| formula | space group | functional | result | expt. |
|---|---|---|---|---|
| BiTa7O19 | P-6c2 | derived from HSE06, and from the study of self-trapping (r2SCAN, with the carrier's self-interaction removed), with any spin-orbit correction | calculated band gap, with any spin-orbit shift, less the depth of the self-trapped hole's level 2.25 eV | - |
| CuGaO2 | P21 | DFT-r2SCAN | volume 12 Å³ per atom | CuGaO2 (R-3m): volume 11.32 Å³/atom (diffraction) |